Ga3BP4 (Amm2) by SG4 => formation energy from the elements -0.22 eV atom⁻¹
CsK2ScP2O8 (No. 164), ε_[11-20] = +2.4%, uniaxial by PBEsol => mean atomic volume 14.7 Å^3/atom [measured: unstrained CsK2ScP2O8 (P-3m1): volume = 14.72 Å³/atom (293 K, diffraction)]
ZrMo3CN (No. 44) by PBEsol => polycrystalline longitudinal sound velocity 7.021 km/s, polycrystalline shear wave velocity 3.953 km/s, θD from the mean sound velocity 561.2 K
TiAu5 (No. 65) by LDA => density of states N(E) averaged over approximately EF ± 0.2 eV 0.855 states/eV per atom, spin polarisation in the vicinity of the Fermi level 14.71 %, maximum atom-resolved spin moment 0.250 μB
BaCaBeSb2 (No. 36), (100) plane strained biaxially by +0.8% by PET-OMat-S (machine-learned potential) (remark: without LO-TO splitting) => highest Γ-point phonon frequency 338 cm^-1
KNaPb2Br6 (No. 146), ε_[1-100] = +1.6%, uniaxial by r²SCAN => total (electronic + ionic) dielectric constant 18.9
Ag2Al2TeSe3 (No. 5) by GW (G0W0@r2SCAN) => calculated Eg 2.36 eV
LiNaAlGaS4 (No. 82) by WC => hole effective mass mh* harmonically averaged over directions 0.675 m_e, maximum zone-centre phonon frequency ω_max of the modelled cell 450.5 cm^-1, excess enthalpy over a mechanical mixture of I-4 LiNaAl2S4 and I-4 LiNaGa2S4 4.236 meV per atom
ordered Sc0.2Al0.8N (No. 87) by HSE06 => calculated Eg 3.56 eV [measured: Sc0.2Al0.8N (alloy, P63mc): band gap = 5.0 eV (film, absorption edge from spectroscopic ellipsometry)]
MgCd2ZnTe4 (No. 25) by PBEsol => mean atomic volume 32.3 Å^3/atom
2H-SnS2 (P-3m1), -1% uniaxial strain along [1-100] by r2SCAN+D3(BJ) => calculated Eg 1.72 eV [measured: unstrained SnS2 (berndtite, P-3m1): band gap = 2.1 eV]
Ag2SnGeBr6 (No. 146), ε_[0001] = -4.5%, uniaxial by r²SCAN => calculated Eg 2.94 eV
LaPbO2Cl (No. 11) by r2SCAN+rVV10 => mean atomic volume 22.2 Å^3/atom
RhSn2 (No. 140), (001) plane strained biaxially by +2% by r²SCAN (remark: without LO-TO splitting) => highest Γ-point phonon frequency 229 cm^-1
HfIrCu4 (No. 216) by SOGGA11 => formation energy from the elements -0.22 eV atom⁻¹
WPt2Ni2 (No. 12) by HSE06 => formation energy from the elements -0.19 eV atom⁻¹